r²SCAN run on ordered Cd0.5Hg0.5Se in #129, 4 + 4 superlattice finished: cell volume per atom = 23.5 Å³/atom
r²SCAN run on Mn3Fe3Co2 in #11, 2 + 2 superlattice finished: cell volume per atom = 10.0 Å³/atom
HISS run on cubic BaPbO3 in Pm-3m finished: cell volume per atom = 15.2 Å³/atom; vs experiment: BaPbO3 (C2/m): volume = 15.47 Å³/atom (diffraction)
HSE06 run on argutite (GeO2) finished: cell volume per atom = 9.3 Å³/atom; vs experiment: volume = 9.21 Å³/atom (diffraction)
PBEsol run on LaCuAuGaGe in Imm2, 3 + 3 superlattice finished: cell volume per atom = 19.1 Å³/atom
MS-PBEl run on TiNbMoRu4Ag in #99, 2 + 2 superlattice finished: cell volume per atom = 15.0 Å³/atom
r²SCAN run on LuLa3O in #221 finished: cell volume per atom = 27.5 Å³/atom
HSE06 run on Sr2OTe in #129 finished: cell volume per atom = 27.3 Å³/atom
MACE-MPA-0 (machine-learned potential) run on MgCu2SnSe4 in #111 finished: cell volume per atom = 24.7 Å³/atom
MACE-MPA-0 (machine-learned potential) run on LaFePdSb2 in P4/nmm finished: cell volume per atom = 21.7 Å³/atom
HSE12 run on CaMgLa2Ga8 in #115, 1 + 1 superlattice finished: cell volume per atom = 21.2 Å³/atom
r²SCAN run on Pd6CuAuIn2 in C2, 1 + 1 superlattice finished: cell volume per atom = 15.8 Å³/atom
PBEsol run on AlYAg2 in Fm-3m finished: cell volume per atom = 19.1 Å³/atom
r²SCAN run on CaYPd4Si2P2 in Pmn21, 2 + 2 superlattice finished: cell volume per atom = 16.8 Å³/atom
LDA run on Pt4CoNi in P4/mmm, 1 + 1 superlattice finished: cell volume per atom = 13.3 Å³/atom
HSE06 run on Co2Cu3Pd3 in #59, 2 + 2 superlattice finished: cell volume per atom = 13.5 Å³/atom
mBEEF run on RbO in Cmce finished: cell volume per atom = 23.1 Å³/atom
LDA run on sudovikovite (PtSe2) (remark: doubtful: it relaxed to a cell whose proportions differ from the given one's by over 8%) finished: cell volume per atom = 19.2 Å³/atom; vs experiment: volume = 20.18 Å³/atom (diffraction)
HSE06 run on ordered Ba0.5Sr0.5Cu3Si in #115, 1 + 1 superlattice finished: cell volume per atom = 18.9 Å³/atom
PBEsol run on ε1-Cu3Ge finished: cell volume per atom = 12.3 Å³/atom
r²SCAN run on CsKTlGaPb2 in #25, 1 + 1 superlattice finished: cell volume per atom = 37.8 Å³/atom
SevenNet-l3i5 (machine-learned potential) run on DyCo2BC in #107 finished: cell volume per atom = 11.6 Å³/atom
PBEsol run on Y4CdAuZn2 in #10, 2 + 2 superlattice finished: cell volume per atom = 22.7 Å³/atom
HISS run on Ni4In3Sn3 in #13, 2 + 2 superlattice finished: cell volume per atom = 17.5 Å³/atom